NiO2Zn (#123)
functional: r2SCAN+U
volume: 9 Å³ per atom

LaO4V (#14)
functional: r2SCAN+U
volume: 14 Å³ per atom
lab value: volume 13.91 Å³/atom (diffraction)

K2CdSnTeSeS2 (Cc)
functional: r2SCANh
volume: 32 Å³ per atom

CaNbO4Ta (#28)
functional: DFT-r2SCAN
volume: 13 Å³ per atom

Al3GaSb4 (#121)
functional: r2SCAN+rVV10
volume: 29 Å³ per atom

O6Pb2RuY (#12)
functional: DFT-r2SCAN
volume: 14 Å³ per atom

Sb10Zn13 (#5)
functional: DFT-r2SCAN
volume: 23 Å³ per atom
lab value: Sb10Zn13 (P-1): volume 23.21 Å³/atom (150 K, diffraction)

SrMg5 (P6/mmm)
functional: DFT-r2SCAN
volume: 28 Å³ per atom

AlCu2InS3Se (#1)
functional: r2SCAN+rVV10
volume: 20 Å³ per atom

Na4O4Sn (#2)
functional: DFT-r2SCAN
volume: 15 Å³ per atom
lab value: volume 15.05 Å³/atom (293 K, diffraction)

MgOs4Sc5 (#83)
functional: DFT-r2SCAN
volume: 17 Å³ per atom

Hf2S4Zn (#164)
functional: DFT-r2SCAN
volume: 21 Å³ per atom

AlGaRb2Sn4 (#9)
functional: DFT-r2SCAN
volume: 31 Å³ per atom

BiZn(OH)Te2·5H2O (#8)
functional: optB86b-vdW
volume: 13 Å³ per atom

Lu2O12W3 (#146)
functional: DFT-r2SCAN
volume: 22 Å³ per atom

AlKSn5 (#152)
functional: r2SCAN+rVV10
volume: 32 Å³ per atom